First-principles data

crystal & symmetry & case & theory & remark & result & experiment \\
\hline
TaNb₅ & Cmmm & - & rev-vdW-DF2 & - & calculated band gap 0.00 eV & - \\
TaZn₃ & P4/mmm & - & SevenNet-0 (machine-learned potential) & doubtful: it relaxed to a cell whose proportions differ from the given one's by over 8%; without LO-TO splitting & highest zone-center phonon 206 cm⁻¹ & - \\
NbPt₄ & I4/m & - & r2SCAN meta-GGA & - & lowest optical phonon at the zone centre (negative if imaginary) 97.28 cm⁻¹ & - \\
NbMo & Amm2 & - & r2SCAN meta-GGA & - & electron-phonon coupling constant λ 0.326; electrons' mean free path at 300 K 12.41 nm & - \\
RuNi₂Ge₄ & R3̄m & - & DFT (PBEsol) & - & elastic constant C33 270.1 GPa; elastic constant C44 88.01 GPa; Poisson's ratio (Hill average) 0.338; longitudinal speed of sound in a polycrystal 5.184 km/s; transverse speed of sound in a polycrystal 2.566 km/s; elastic Debye temperature 349.4 K & - \\
AlSF & P4/nmm & - & vdW-DF-cx & - & volume 13.1 Å³ per atom & - \\
BaAgSeF & P4/nmm & +1% uniaxial strain along [100] & PET-OMAD-S+D3(BJ) (machine-learned potential) & - & energy relative to the unstrained cell 0.447 meV/atom; uniaxial stress, positive in tension 0.697 GPa & - \\
ordered Zr₀.₂₅Ti₀.₇₅S₂ & R3̄m & at 1.5 GPa & r2SCAN meta-GGA & - & volume 20.2 Å³ per atom & - \\
Cd2Mg3S2Te3 & R3m & +2% biaxial strain in the (0001) plane & AM05 & - & volume 30.5 Å³ per atom & - \\
FrBrCl & C2/m & - & B3PW91 & - & calculated band gap 3.75 eV & - \\
ordered Ba₀.₂₅Sr₀.₇₅NiSi & I4mm & - & HSEsol & - & volume 23.7 Å³ per atom & - \\
Sb₂Se & P4/nmm & - & r²SCAN+D3(BJ) & - & volume 28.2 Å³ per atom & - \\
WAl & P4/nmm & - & HSE06 hybrid DFT & - & density of states within about 0.2 eV of the Fermi level 0.293 states/eV per atom; mean Fermi velocity 6.713 10⁵ m/s & - \\
Zr3O & R-3c & - & DFT (PBEsol) & - & volume 17.4 Å³ per atom & volume = 17.83 Å³/atom (diffraction) \\
HfGaAl & Imma & - & r²SCAN+SOC & - & density of states within about 0.2 eV of the Fermi level 0.259 states/eV per atom & - \\
LiSrCuCl₆ & P312 & - & r²SCAN+D4 & - & largest spin moment on one atom 0.820 μB & - \\